Computed values

DFT (PBEsol) run on FeNi₅ (space group C2/m) finished: density of states within about 0.2 eV of the Fermi level = 1.059 states/eV per atom, spin polarisation near the Fermi level = -69.00 %, largest spin moment on one atom = 2.643 μB
r2SCAN meta-GGA run on rock-salt HgSe finished: density of states within about 0.2 eV of the Fermi level = 0.507 states/eV per atom, mean Fermi velocity = 6.120 10⁵ m/s
DFT (PBEsol) run on LiCuPb₂Cl₆ (space group R3) finished: theoretical band gap = 2.4 eV
r2SCAN meta-GGA run on Ra2Sr2SiGe (space group P-4m2), on the lattice of Ba2Sr2SiGe finished: shear modulus (Hill average) = 11.90 GPa, Young's modulus (Hill average) = 31.34 GPa, elastic constant C11 = 43.77 GPa, elastic constant C12 = 28.36 GPa, elastic constant C13 = 13.26 GPa
DFT (PBEsol) run on MnCu₄ZnGaSn (space group P4/mmm) finished: lowest optical phonon at the zone centre (negative if imaginary) = -57.48 cm⁻¹
HSE06 hybrid DFT run on Ba2RuFeO6 (space group P4/mmm), P4/mmm order with 33% unlike pairs finished: largest spin moment on one atom = 4.096 μB
BEEF-vdW run on MgPd₄Zn₂Ga (space group Cmmm), at 16 GPa finished: density of states within about 0.4 eV of the Fermi level = 0.290 states/eV per atom
PBEsol+U run on BaSrHf₂O₆ (space group P4/mmm) finished: electron effective mass = 0.45 m_e
DFT-LDA run on Bi₃Se₄ (space group R3̄m), +1% uniaxial strain along [0001] finished: density of states within about 0.2 eV of the Fermi level = 0.384 states/eV per atom
SevenNet-l3i5+D3(BJ) (machine-learned potential) run on C₂H₂Cl₄ (space group P2₁/c), at 1.5 GPa finished: lowest optical phonon at the zone centre (negative if imaginary) = 11.38 cm⁻¹
DFT (PBEsol) run on Ti₄CoPd (space group P4/mmm) finished: magnetic moment = 0.1 μB/atom
MVS run on LiTaO₂ (space group P3m1), P3m1 order with 25% unlike pairs finished: density of states within about 0.4 eV of the Fermi level = 0.259 states/eV per atom
PET-OMat-S+D3(BJ) (machine-learned potential) run on HfO₂ (space group Pca2₁), -0.75% uniaxial strain along [001] finished: volume = 11 Å³/atom [measured: unstrained HfO2 (P21/c): volume = 11.53 Å³/atom (diffraction)]
vdW-DF run on LaAuSe₂ (space group Pnnm) finished: electron effective mass = 0.52 m_e
DFT (PBEsol) run on CsSbTe2 (space group R3m), +1.2% shear strain between [0001] and [11-20] (remark: doubtful) finished: hole mass (harmonic mean over directions) = 1.353 m_e
rev-vdW-DF2 run on NbSiC₂ (space group R3m) finished: lowest optical phonon at the zone centre (negative if imaginary) = -65.04 cm⁻¹